{"formula": "Sr3Cd2SnGe", "sg": "C2/c", "xc": "PBEsol", "remark": "doubtful: it relaxed to a cell whose proportions differ from the given one's by over 8%", "average volume per atom [Å3/atom]": 31}
{"formula": "ordered BaMg0.75Zn0.25", "sg": "P4/mmm", "xc": "PBEsol", "average volume per atom [Å3/atom]": 37}
{"formula": "zinc diphosphide (ZnP2)", "sg": "R3m", "expt.": "ZnP2 (P43212): volume 19.82 Å³/atom (diffraction)", "xc": "r²SCAN", "average volume per atom [Å3/atom]": 16}
{"formula": "C2N2Se3", "sg": "Pnma", "expt.": "volume 21.99 Å³/atom (diffraction)", "xc": "rVV10", "average volume per atom [Å3/atom]": 21}
{"formula": "Ag8Pd", "sg": "P-3m1", "xc": "SG4", "average volume per atom [Å3/atom]": 16}
{"formula": "SbB7P6As2", "sg": "P3m1", "xc": "MACE-MPA-0 (machine-learned potential)", "average volume per atom [Å3/atom]": 14}
{"formula": "pyrochlore bismuth iridate", "case": "-1.6% uniaxial deformation along [111]", "xc": "PBEsol", "average volume per atom [Å3/atom]": 12}
{"formula": "SnCl2F", "sg": "I4/mmm", "xc": "HSE06", "average volume per atom [Å3/atom]": 30}